{"formula": "zinc(II) selenide", "sg": "R3m", "case": "+2% biaxial strain parallel to (0001)", "xc": "Stillinger-Weber (force field)", "mean atomic volume [Å³ per atom]": 23.3, "experiment": "unstrained ZnSe (F-43m): volume 22.76 Å³/atom (diffraction)"}
{"formula": "NiAs-type CuSn", "sg": "P63/mmc", "xc": "r2SCAN meta-GGA", "remark": "without LO-TO splitting", "highest-frequency Γ mode without LO–TO splitting [cm-1]": 229}
{"formula": "ZrBa2S2Se2", "sg": "I4/mmm", "xc": "r2SCAN meta-GGA", "remark": "without LO-TO splitting", "highest-frequency Γ mode without LO–TO splitting [cm-1]": 340}
{"formula": "ReMo2SSe5", "sg": "Cm", "case": "-2.4% biaxial strain parallel to (001), zero out-of-plane strain", "xc": "r²SCAN+D3(BJ)", "remark": "doubtful: two programs disagree under rVV10", "E(ε) − E(0) [meV per atom]": 12.78}
{"formula": "SnPb4Te5", "sg": "R-3m", "xc": "HSE06 hybrid DFT", "mean atomic volume [Å³ per atom]": 34.1}
{"formula": "CdPd2La", "sg": "R-3m", "xc": "PET-OMat-S (machine-learned potential)", "second-order elastic constant C44 [GPa]": 22.75, "Poisson's ratio (Hill)": 0.331, "v_L (polycrystal) [km/s]": 3.444, "v_t (polycrystal) [km/s]": 1.732, "Debye temperature (elastic) [K]": 204.8}
{"formula": "CdAg2GeS4", "sg": "I-4", "case": "+1.5% biaxial strain parallel to (001)", "xc": "r2SCAN meta-GGA", "remark": "without LO-TO splitting", "highest-frequency Γ mode without LO–TO splitting [cm-1]": 366}
{"formula": "Cu2GeSe2Te", "sg": "Imm2", "xc": "r²SCAN-L", "DOS near E_F (about ±0.2 eV) [states/eV per atom]": 0.063}
{"formula": "Ni2Ti", "sg": "Fd-3m", "xc": "PBEsol+SOC", "DOS near E_F (about ±0.4 eV) [states/eV per atom]": 1.367}
{"formula": "BiCo2K3O6", "sg": "C2/m", "xc": "DFT (PBEsol)", "remark": "not the ground state", "heat of formation [eV atom⁻¹]": -1.09}
{"formula": "awaruite (FeNi3)", "case": "-1% uniaxial deformation along [110]", "xc": "r2SCAN meta-GGA", "mean atomic volume [Å³ per atom]": 10.8, "experiment": "unstrained FeNi3 (Pm-3m): volume 11.14 Å³/atom (diffraction)"}
{"formula": "Ag2Sr2S2Se", "sg": "C2/m", "xc": "HSE06 hybrid DFT", "calculated bandgap [eV]": 1.96}
{"formula": "Ni2LaMgP2", "sg": "P-3m1", "case": "-1% biaxial strain parallel to (11-20)", "xc": "MS0", "mean atomic volume [Å³ per atom]": 15.6}
{"formula": "Ta2WV2", "sg": "R-3m", "xc": "SevenNet-l3i5 (machine-learned potential)", "mean atomic volume [Å³ per atom]": 15.8}
{"formula": "K2FrF3", "sg": "P-3m1", "case": "-1.2% uniaxial deformation along [0001]", "xc": "DFT (PBEsol)", "calculated bandgap [eV]": 5.26}
{"formula": "gadolinium orthovanadate", "sg": "P4/nbm", "case": "-3% uniaxial deformation along [110]", "xc": "DFT (PBEsol)", "mean atomic volume [Å³ per atom]": 11.7, "experiment": "unstrained GdVO4 (I41/amd): volume 13.63 Å³/atom (diffraction)"}